Formula & Space group & Case & Theory & Remark & Result & observed \\
\hline
Rb2SrO2 & P-3m1, trigonal & - & PBEsol+D3 & doubtful: it relaxed to a cell whose proportions differ from the given one's by over 8% & atomic volume 21.7 Å³/atom & - \\
RuB2 & Pmmn, orthorhombic & biaxial ε∥ = +1%, (100) plane & vdW-DF3-opt1 & - & electronic DOS in a window of about ±0.2 eV centered on the Fermi energy 0.207 states/eV per atom; E_strain 3.481 meV atom⁻¹; direction-averaged in-plane stress σip (positive for tension) 6.568 GPa & - \\
Ba2HfSe4 & I4/mmm, tetragonal & biaxial ε∥ = +0.5%, (001) plane & HSE06 hybrid DFT & - & calculated Eg 1.17 eV & - \\
BaAuO2 & C2/m, monoclinic & - & PET-OMAD-S (machine-learned potential) & - & Voigt–Reuss–Hill shear modulus 24.61 GPa; isotropic Young's modulus in the Voigt–Reuss–Hill (VRH) scheme 66.95 GPa; νH 0.360; speed of sound (longitudinal, polycrystalline) 3.617 km s⁻¹; transverse elastic wave velocity in the polycrystal 1.690 km s⁻¹; Debye temperature from elastic constants 217.6 K & - \\
La4N2Te3 & C2/c & on the lattice of La4N2Se3 & r2SCAN meta-GGA & - & calculated Eg 1.30 eV & - \\
SnGe & P-3m1 & at 1 GPa & r2SCAN+SOC & - & electronic DOS in a window of about ±0.2 eV centered on the Fermi energy 0.187 states/eV per atom; mean magnitude of the group velocity on the Fermi surface 4.407 10⁵ m/s & - \\
YAgGe & P63mc & - & BEEF-vdW & - & atomic volume 21.6 Å³/atom & - \\
Sn2CSi5 & Cmm2, orthorhombic & - & DFT (PBEsol) & - & Debye temperature from elastic constants 401.7 K & - \\
3R-NbS2 & - & applied [11-20]–[0001] shear of +1.5% & r2SCAN+D3(BJ) & - & lowest ω_opt(Γ) (< 0 if imaginary) 218.7 cm-1 & - \\
SnPb5Se6 & P-31m, trigonal & - & optPBE-vdW & without LO-TO splitting & maximum zone-center phonon frequency (no LO-TO splitting) 141 cm-1 & - \\
YScAlN3 & P3m1 & - & DFT (PBEsol) & - & calculated Eg 0.22 eV & - \\
anatase TiO2 & I41/amd, tetragonal & ε_[001] = +1.6%, uniaxial & r2SCAN meta-GGA & - & lowest ω_opt(Γ) (< 0 if imaginary) 143.3 cm-1; orientation-averaged phonon thermal conductivity at 300 K 9.899 W/m·K; κL,c(300 K) 6.913 W/m·K; mean κ_lat of the monoisotopic crystal at T = 300 K 9.932 W/m·K & TiO2 (I41/amd): thermal conductivity 4.3 W/(m K) (film, 345 nm, along c, 295 K, time-domain thermoreflectance); TiO2 (anatase, I41/amd): thermal conductivity 5.7 W/(m K) (300 nm polycrystalline sputtered film, through-thickness, electrical conductivity below 3 S/m, pulsed light heating thermoreflectance) \\